DFT results

[r2SCAN meta-GGA] CuPdSc2 [P4/mmm, No. 123]: B_0 = 106 GPa
[MACE-MPA-0 (machine-learned potential)] BaHg4Sb2 [C2/m]: B_0 = 25 GPa
[DFT (PBEsol)] Cr3Al [Pm-3n]: B_0 = 227 GPa
[r2SCAN meta-GGA] CaIr2O6Sr [C2/m, No. 12]: B_0 = 174 GPa
[PET-OMat-S (machine-learned potential)] CP2Ru2Sr2 [C2/m, No. 12]: B_0 = 78 GPa
[vdW-DF2] BeHg3S4 [P-43m]: B_0 = 49 GPa
[MACE-MPA-0+D3(BJ) (machine-learned potential)] BrClCsLiO8 [R3m, No. 160]: B_0 = 16 GPa
[r2SCAN meta-GGA] double perovskite Ba2MnO6W (remark: not the ground state): B_0 = 137 GPa
[DFT (PBEsol)] Ge4Rh [P3121, No. 152]: B_0 = 112 GPa
[EAM (force field)] Co3FePd [P1, No. 1], ordered, space group P1: B_0 = 166 GPa
[PET-MAD-S 1.6 (machine-learned potential)] La6CuPdAl6Si4 [P-62m]: B_0 = 66 GPa
[SevenNet-0 (machine-learned potential)] SrBi2PbO6 [R3]: B_0 = 66 GPa
[MACE-MPA-0 (machine-learned potential)] AsInS2 [R-3m, No. 166]: B_0 = 65 GPa
[MACE-MPA-0 (machine-learned potential)] CdMg3Se2Te2 [R3m, No. 160]: B_0 = 40 GPa
[EAM (force field)] Co6CuPd [Pmm2, No. 25]: B_0 = 168 GPa
[PET-OMat-S (machine-learned potential)] Ag5Mg4Ta [P4/mmm, No. 123]: B_0 = 75 GPa
[MACE-MPA-0 (machine-learned potential)] B2Cr2Pd [Immm, No. 71] (remark: not the ground state; doubtful: the cell is unstable against strain in DFT): B_0 = 223 GPa
[SevenNet-0 (machine-learned potential)] Cd7MgSeTe7 [Pmm2, No. 25]: B_0 = 35 GPa
[MACE-MPA-0 (machine-learned potential)] AlLiNbRh [F-43m, No. 216]: B_0 = 164 GPa
[EAM (force field)] CoCu [Pmma, No. 51], under an applied pressure of 20 GPa: B_0 = 242 GPa
[rVV10] ClHHfS [R3m, No. 160]: B_0 = 47 GPa
[PET-OMat-S+D3(BJ) (machine-learned potential)] Cd5S5SeSn [Cm, No. 8]: B_0 = 42 GPa
[MACE-MPA-0 (machine-learned potential)] Ca3PSb2 [P-62m, No. 189]: B_0 = 39 GPa
[SevenNet-l3i5 (machine-learned potential)] Fe2O4Zn [Imma, No. 74]: B_0 = 138 GPa; vs experiment: Fe2O4Zn (Fd-3m): bulk modulus 182.4 GPa (from ultrasonic elastic constants of Li et al.)
[DFT (PBEsol)] CdF3Na [Pm-3m, No. 221]: B_0 = 64 GPa
[PET-OMat-S (machine-learned potential)] FeNiTiZn [F-43m, No. 216], at the lattice parameters of TiFeNiAl: B_0 = 157 GPa
[DFT (PBEsol)] KBaAs [P-62m]: B_0 = 27 GPa
[DFT (PBEsol)] Ca2ZnTe3 [Immm]: B_0 = 45 GPa
[AM05] In2Rh [Fm-3m, No. 225]: B_0 = 107 GPa
[MACE-MPA-0 (machine-learned potential)] Bi4CdGeIn2 [I-42m, No. 121]: B_0 = 32 GPa
[PET-OMat-S (machine-learned potential)] NbIr2Al3 [P4/mmm], on the lattice of NbNi2Al3: B_0 = 273 GPa
[DFT (PBEsol)] BiOPSr4 [I4mm, No. 107]: B_0 = 44 GPa